Calculated properties

WRb₃O₃F₃ (R3, rhombohedral)
functional: DFT (r2SCAN)
remark: without LO-TO splitting
highest phonon wavenumber at q = 0 (without LO–TO splitting): 919 cm⁻¹

Ga₅PAsSb₃ (R3m, rhombohedral), +1% [11-20] uniaxial strain
functional: DFT (r2SCAN)
remark: without LO-TO splitting
highest phonon wavenumber at q = 0 (without LO–TO splitting): 345 cm⁻¹

alpha-titanium, -1% [11-20] uniaxial strain
functional: DFT-PBEsol
remark: without LO-TO splitting
highest phonon wavenumber at q = 0 (without LO–TO splitting): 190 cm⁻¹

AuIrTi₄ (P4/mmm, tetragonal)
functional: hybrid DFT (HSE06)
remark: without LO-TO splitting
highest phonon wavenumber at q = 0 (without LO–TO splitting): 364 cm⁻¹

ReCs₃O₄ (I-42m, tetragonal)
functional: MACE-MPA-0 (machine-learned potential)
remark: without LO-TO splitting
highest phonon wavenumber at q = 0 (without LO–TO splitting): 785 cm⁻¹

SnSi₃Ge₆ (Cm, monoclinic), at 4 GPa
functional: GFN1-xTB (tight binding)
remark: without LO-TO splitting
highest phonon wavenumber at q = 0 (without LO–TO splitting): 382 cm⁻¹

B1 indium(III) nitride, +1% [111] uniaxial strain
functional: GFN1-xTB (tight binding)
remark: without LO-TO splitting
highest phonon wavenumber at q = 0 (without LO–TO splitting): 256 cm⁻¹
measured: InN (F-43m): highest zone-centre phonon 457 cm⁻¹ (film, Raman scattering)

Cu₂BaAs₂ (P4/nmm, tetragonal), under +3.6% shear between [001] and [100]
functional: hybrid DFT (HSE06)
remark: without LO-TO splitting
highest phonon wavenumber at q = 0 (without LO–TO splitting): 183 cm⁻¹

Ga₇As₄Sb₃ (R3m, rhombohedral), at 2 GPa
functional: MACE-MPA-0 (machine-learned potential)
remark: without LO-TO splitting
highest phonon wavenumber at q = 0 (without LO–TO splitting): 248 cm⁻¹

MgCa₂Se₃ (P-3m1, trigonal)
functional: DFT-PBEsol
remark: without LO-TO splitting
highest phonon wavenumber at q = 0 (without LO–TO splitting): 286 cm⁻¹

TaW₄N₅ (P-6m2, hexagonal)
functional: MACE-MPA-0 (machine-learned potential)
remark: without LO-TO splitting
highest phonon wavenumber at q = 0 (without LO–TO splitting): 547 cm⁻¹

Be2Mg2SeTe3 (P-4m2)
functional: DFT (LDA)
remark: without LO-TO splitting
highest phonon wavenumber at q = 0 (without LO–TO splitting): 493 cm⁻¹

GaB₂NSb₂ (P3m1, trigonal)
functional: DFT-PBEsol
remark: without LO-TO splitting
highest phonon wavenumber at q = 0 (without LO–TO splitting): 876 cm⁻¹

SnIn₂ZnN₄ (I-4, tetragonal)
functional: DFT-PBEsol
remark: without LO-TO splitting
highest phonon wavenumber at q = 0 (without LO–TO splitting): 606 cm⁻¹

Sr₆SSe₃Te₂ (C2/m, monoclinic)
functional: DFT-PBEsol
remark: without LO-TO splitting
highest phonon wavenumber at q = 0 (without LO–TO splitting): 183 cm⁻¹

AuLi₂As (Cmcm, orthorhombic)
functional: DFT (r2SCAN)
remark: without LO-TO splitting
highest phonon wavenumber at q = 0 (without LO–TO splitting): 387 cm⁻¹